PET-MAD-S 1.6 (machine-learned potential) predicts that Y₃Ga (Cmmm) has a volume of 28.3 Å3/atom.

PET-OMAD-S (machine-learned potential) gives Y2Ta3NbGe4 (C222) a volume of 19.0 Å3/atom.

MACE-MPA-0 (machine-learned potential) predicts that Hf3ZrNb2V2N8 (P1) has a volume of 11.0 Å3/atom.

r²SCAN gives TaWMo₂ (Immm) a volume of 16.2 Å3/atom.

PBEsol predicts that MnSn4Se5 (I4) has a volume of 25.1 Å3/atom.

HSE06 gives Sc₃Hf₂N₄ (C2/m) a volume of 12.9 Å3/atom.

PBEsol gives Fe₃Co₈Ni₂ (C2/m) a volume of 10.6 Å3/atom.

r²SCAN gives Hf6CN (P312) a volume of 17.7 Å3/atom.

HSE06 gives CsK2Br3 (I4/mmm) a volume of 41.9 Å3/atom.

PBEsol predicts that CaCo₂P₂ (I4/mmm) has a volume of 13.6 Å3/atom.

r2SCAN+rVV10 gives MgScNi (P-62m) a volume of 17.4 Å3/atom.

r²SCAN predicts that α-silver aluminum oxide has a volume of 11.0 Å3/atom. Measurements on AgAlO2 (P63/mmc) find a volume of 11.09 Å³/atom (diffraction).

PET-OMat-S (machine-learned potential) gives Ba4La4SbAs3 (Amm2) a volume of 35.4 Å3/atom.

PET-OMat-S (machine-learned potential) gives W₇Mo₅ (C2/m) a volume of 16.0 Å3/atom.

PET-OMat-S (machine-learned potential) predicts that Hf₃Ru₂NiGa₂Al (Amm2) has a volume of 16.4 Å3/atom.

PBEsol gives ordered Mg₀.₅Zn₀.₅Te₀.₃₇₅Se₀.₆₂₅ (P1) a volume of 26.5 Å3/atom.